Computed values

| crystal | space group | system | experiment | functional | remark | result |
|---|---|---|---|---|---|---|
| Ag-Co-Sn compound Ag3Co3Sn2 | No. 99 | - | - | r2SCAN | - | net magnetization 0.6 Bohr magnetons per atom |
| Nb4AsP3 | No. 5 | +2.25% biaxial strain in the (010) plane | - | PBE | doubtful | density of electronic states g(E) within roughly 0.2 eV on either side of the Fermi level 0.139 states/eV per atom |
| molybdenum iron boride (MoFe2B4) | No. 71 | - | volume 8.47 Å³/atom (diffraction) | PET-OMat-S (machine-learned potential) | - | volume 8 A^3/atom |
| Pb3SeO6 | No. 63 | at 6 GPa | - | r2SCAN+rVV10 | - | unit cell dimension a 10.27 Å; cell parameter along the b axis 11.13 Å; c 5.733 Å; calculated density 8.072 g/cm³; mean nearest-neighbour distance 1.945 Å; d_min(Se–first shell) 1.635 Å |
| zirconium tin selenide (ZrSnSe4) | No. 10 | +3% biaxial strain in the (100) plane | - | PBE+D3(BJ) | - | elastic strain energy 13.64 meV atom⁻¹; average of the two in-plane principal stresses (tension taken as positive) 2.785 GPa |
| alpha-quartz SiO2 | - | - | formation enthalpy -910.9 kJ/mol (298 K, Kubaschewski thermochemical tables) | PBE+D3 | - | ΔH_f -2.8 eV/atom |
| RuO4 | C2/c | at 8 GPa | RuO4 (monoclinic, C2/c) at ambient pressure: density 3.29 g/cm³ (relative density) | r2SCAN+D3(BJ) | - | unit cell dimension a 8.549 Å; cell parameter along the b axis 3.975 Å; c 7.691 Å; calculated density 4.695 g/cm³; mean nearest-neighbour distance 1.684 Å; d_min(O–first shell) 1.683 Å |
| InGaSeTe | No. 160 | +2.4% biaxial strain in the (0001) plane | - | PBE+D3(BJ) | without LO-TO splitting | highest Γ-point phonon frequency 242 cm^-1 |
| barium ruthenium tin oxide (Ba2RuSnO6) | No. 123 | - | - | HSE06 | - | calculated electronic band gap 0.0 eV |
| AlTaN2O | No. 12 | - | - | PBEsol | - | ΔH_f -1.5 eV/atom |
| MgGeSe3 | - | 2D slab | - | PBE | - | density of electronic states g(E) within roughly 0.2 eV on either side of the Fermi level 0.418 states/eV per atom |
| B5AlN3Sb3 | Pm | - | - | PET-OMAD-S (machine-learned potential) | - | ΔH_f 0.2 eV/atom |
| CuInHf2O6 | P4/mmm | - | - | PBE | - | unit cell dimension a 4.051 Å; c 8.212 Å; calculated density 7.778 g/cm³; mean nearest-neighbour distance 2.192 Å |
| Fe-Pd-Pt-Ni compound Fe3PdPtNi | No. 156 | on the lattice of Fe3CoPtNi | - | LDA | doubtful | net magnetization 1.5 Bohr magnetons per atom |
| SbFeO3 | R3c | +2.25% shear strain between [11-20] and [0001] | - | PET-OMat-S (machine-learned potential) | - | elastic strain energy 0.303 meV atom⁻¹; shear stress 0.292 GPa |
| PbSiBi2 | No. 160 | - | - | LAK | - | density of electronic states g(E) within roughly 0.2 eV on either side of the Fermi level 0.426 states/eV per atom; average Fermi velocity 7.178 10⁵ m/s |